chloromenite (Cu9O2(SeO3)4Cl6): theory against experiment

### Volume
| source | value | notes |
|---|---|---|
| r2SCAN | 16.02 Å³/atom | calculated |
| measured | 16.08 Å³/atom | diffraction |